C<sub>3</sub>NbTa<sub>2</sub>W (11-20) (space group R3m), film thickness 4.6 Å
functional: optPBE-vdW
work function: 4.2 eV

Cl<sub>6</sub>K<sub>2</sub>MnNa (space group I4/m), neutral native Cl interstitial (Cl<sub>i</sub>), 30 atoms/cell
functional: DFT (PBEsol)
largest spin moment on one atom: 3.515 μB

AsCuSe<sub>2</sub>, slab cut parallel to the (100) plane, around 8 Å in thickness, indices relative to the ordered structure's axes, outermost As exchanged for Sb
functional: DFT (r2SCAN)
electron affinity: 4.3 eV

Al<sub>9</sub>Ru<sub>2</sub>Y<sub>3</sub> (space group Immm), neutral Ru monovacancy (VRu), 28-atom supercell, referenced to the pure elements
functional: DFT (r2SCAN)
formation energy: 2.5 eV

NbIr (space group P4/mmm)
functional: DFT (PBEsol)
density of states within about 0.4 eV of the Fermi level: 0.821 states/eV per atom

Ag<sub>8</sub>Al (001) (space group I4/mmm), film thickness 6.1 Å
functional: HISS
work function: 4.2 eV

NiPt<sub>8</sub> (001) (space group I4/mmm), film thickness 7.7 Å
functional: DFT (PBEsol)
surface energy: 2.3 J/m²

In4Al4PAs7 (space group R3m), neutral As vacancy (site 5 of 7), 48-atom cell
functional: DFT-LDA
remark: doubtful
net spin moment of the cell: 0.398 μB
largest spin moment on one atom: 0.077 μB

H<sub>2</sub>Sr<sub>2</sub>Te (100) (space group I4/mmm), film thickness 6.2 Å
functional: DFT (r2SCAN)
distance between the film's outermost nuclei: 4.293 Å
shortest distance between two atoms: 2.287 Å

GeSi<sub>3</sub> (100) (space group P-4m2), slab thickness 9.7 Å, H-passivated
functional: hybrid DFT (HSE06)
distance between the film's outermost nuclei other than H: 7.770 Å
shortest distance between two atoms other than H: 2.348 Å

V15Co (space group Cmmm), neutral V vacancy (site 4 of 7), 32-atom cell, Co-rich
functional: hybrid DFT (HSE06)
remark: doubtful: it includes the strain energy of another functional's geometry
formation energy: 2.8 eV

A-type lanthanum(III) oxide
functional: B3PW91
calculated widest gap near the Fermi level: 5.616 eV
calculated gap between filled and empty levels: 5.616 eV
measured: band gap = 5.5 eV

haradaite (O<sub>7</sub>Si<sub>2</sub>SrV), S incorporated on the O sublattice (S<sub>O</sub>) (site 4 of 4), 1 out of 28
functional: vdW-DF2
net spin moment of the cell: 4.001 μB
largest spin moment on one atom: 0.959 μB

AuHf<sub>2</sub>Pd<sub>2</sub> (001) (space group Cmcm), film thickness 9.7 Å
functional: DFT (PBEsol)
calculated band gap: 0.0 eV

Cl<sub>6</sub>CsV (space group C2/m)
functional: WC
remark: doubtful
hole mass (harmonic mean over directions): 3.106 m_e

Ga4BP5 (space group I-4m2), Ge substituting for P (site 2 of 3), 1 in 25
functional: PET-MAD-S 1.6 (machine-learned potential)
substitution energy: 1.4 eV

Ta4VMoC4 (space group P-1)
functional: DFT (r2SCAN)
lattice constant a: 3.101 Å
lattice constant b: 5.378 Å
lattice constant c: 7.510 Å

In<sub>2</sub>SSn (110) (space group I-42d), film thickness 8.8 Å
functional: hybrid DFT (HSE06)
electron affinity: 3.7 eV

vacancy-ordered double perovskite cesium hexabromotellurate (111), film thickness 18.8 Å
functional: hybrid DFT (HSE06)
calculated band gap: 2.9 eV
measured: bulk Cs2TeBr6 (Fm-3m): optical gap = 2.2 eV (optical)

STeW, Bi incorporated on the Te sublattice (BiTe) in a sheet, 1 out of 12
functional: DFT (r2SCAN)
remark: doubtful
electron affinity: 4.7 eV

BiCl<sub>6</sub>Li<sub>2</sub>Rb (space group R-3)
functional: EV93
electron effective mass: 1.25 electron masses

MgNNi (110) (space group P4/mmm), film thickness 11.0 Å
functional: DFT (PBEsol)
remark: doubtful
largest spin moment on one atom: 0.262 μB

KScSe<sub>2</sub> (10-10) (space group P-3m1), film thickness 13.6 Å
functional: N12-SX
remark: doubtful: it includes the strain energy of another functional's geometry
surface energy: 0.4 J/m²

A15 Nb<sub>3</sub>Si (space group Pm-3n), vanadium incorporated on the Nb sublattice, 1 out of 24
functional: DFT-LDA
density of states within about 0.4 eV of the Fermi level: 1.109 states/eV per atom